DFT results

crystal & space group & system & theory & remark & result & expt. \\
\hline
Sb4Te3 & R-3m & -4.5% uniaxial strain along [11-20] & N12 & - & energy difference ΔE with respect to the unstrained lattice 9.875 meV/atom; uniaxial stress (tension positive) -2.167 GPa & - \\
As4 Si3 & P-43m, cubic & - & r²SCAN & - & Poisson's ratio (Voigt–Reuss–Hill average) 0.215; polycrystalline P-wave velocity 5.511 km/s; transverse wave speed c$_T$ in a polycrystalline solid 3.321 km/s; Debye temperature Θ$_D$ from the average sound velocity 392.6 K & - \\
Ta5V2 & I4/mmm & - & GGA-PBEsol & - & DOS near E$_F$ (about ±0.2 eV) 1.397 states/eV per atom & - \\
C3 N3 Nb5 Ti1 & P3m1, trigonal & - & PET-OMat-S (machine-learned potential) & - & E$_{form}$ -0.7 eV per atom & - \\
F6 Mn1 Na2 & C2/m, monoclinic & on the lattice of Ag2MnF6 & PBEsol+DMFT & - & max. long-lived d moment (PM state) 2.962 μB; largest equal-time local magnetic moment of any d shell 3.112 μB & - \\
Ti3Ir & Fm-3m & - & DFT-LDA & not the ground state; doubtful: it includes the strain energy of another functional's geometry & ΔE relative to Pm-3n 69.54 meV/atom & - \\
Nb2Co2GaBi & I-42d & - & HSE & - & a 5.851 Å; lattice parameter c 11.66 Å; ρ$_{calc}$ 9.689 g cm⁻³; average nearest-neighbor distance ⟨d$_{NN}$⟩ 2.463 Å & - \\
Al1 Co2 Mn1 & Fm-3m, cubic & -1.5% biaxial strain in the (001) plane & GGA-PBEsol & - & net spin moment 1.0 μ_B/atom & unstrained Al1 Co2 Mn1 (Fm-3m): saturation moment per atom 1 μB \\
C1 Cs1 O5 Pu1 & P6$_3$/mmc, hexagonal & - & GGA-PBEsol & - & E$_{form}$ -2.4 eV per atom & - \\
Pb3Ni2Se5 & Cmmm & - & rev-vdW-DF2 & - & atomic volume 24 Å³ per atom & - \\
Co8 Nb1 Ti1 W2 & P3m1, trigonal & - & r²SCAN & - & atomic volume 12 Å³ per atom & - \\
As1 Co1 Cu1 & P4/nmm, tetragonal & - & GGA-PBEsol & - & net spin moment 0.0 μ_B/atom & - \\
ordered YSc$_{0.5}$Ga$_{0.5}$N$_2$ & C2, monoclinic & - & MN15 & doubtful: it includes the strain energy of another functional's geometry & E − E(Pmm2 ordering) 24.02 meV/atom & - \\
Ir1 Mo1 O6 Ru1 & P3m1, trigonal & - & GGA-PBEsol & - & E$_{form}$ -1.0 eV per atom & - \\
As1 Ir1 La1 & I4$_1$md, tetragonal & - & LAK & - & calculated VBM–CBM gap 0.0 eV & band gap 0 eV (a metal, no gap) \\
I6 Na1 Ta1 & C2/m, monoclinic & +2% biaxial strain in the (010) plane, other dimensions held & HSE06+D3 & - & average nearest-neighbor distance ⟨d$_{NN}$⟩ 2.794 Å; distance from sodium to the closest atom in its first coordination shell 3.163 Å; largest Na–ligand distance in the first coordination shell 3.497 Å & - \\
D019 trititanium aluminide & - & -1.2% biaxial strain in the (10-10) plane & SevenNet-0 (machine-learned potential) & - & atomic volume 17 Å³ per atom & unstrained Ti3Al (P63/mmc): volume 16.72 Å³/atom (300 K, diffraction) \\
C3 Ge3 Si4 & R3m, rhombohedral & at 1.5 GPa & GGA-PBEsol & - & DOS near E$_F$ (about ±0.2 eV) 0.182 states/eV per atom & - \\
B2 In5 N5 P2 & R3m, rhombohedral & - & r2SCAN+rVV10 & doubtful: the result may have an error that comes from the set-up or the analysis & mean radius of the first coordination shell around the indium site 2.413 Å & - \\
F3 H1 Li4 & Pm-3m, cubic & - & PET-MAD-S 1.6+D3(BJ) (machine-learned potential) & - & atomic volume 8 Å³ per atom & - \\
Cd1 Ga2 Hf1 O6 & P-6m2, hexagonal & - & r²SCAN & - & atomic volume 13 Å³ per atom & - \\
Al4 In2 P3 Sb3 & P3m1, trigonal & -2% biaxial strain in the (0001) plane & PET-MAD-S 1.6 (machine-learned potential) & - & atomic volume 26 Å³ per atom & - \\
A15 V$_3$Pd & - & +2.25% shear strain between [001] and [110] & PET-OMAD-S (machine-learned potential) & - & energy difference ΔE with respect to the unstrained lattice 1.541 meV/atom; shearing stress (τ) 1.645 GPa & - \\
Cr4 Ni3 Pd2 Pt1 & P4mm, tetragonal & - & GGA-PBEsol & not the ground state & second-order elastic constant C$_{13}$ 194.8 GPa; second-order elastic constant C$_{33}$ 348.0 GPa; second-order elastic constant C$_{44}$ 140.5 GPa; Poisson's ratio (Voigt–Reuss–Hill average) 0.307; polycrystalline P-wave velocity 6.088 km/s; transverse wave speed c$_T$ in a polycrystalline solid 3.213 km/s & - \\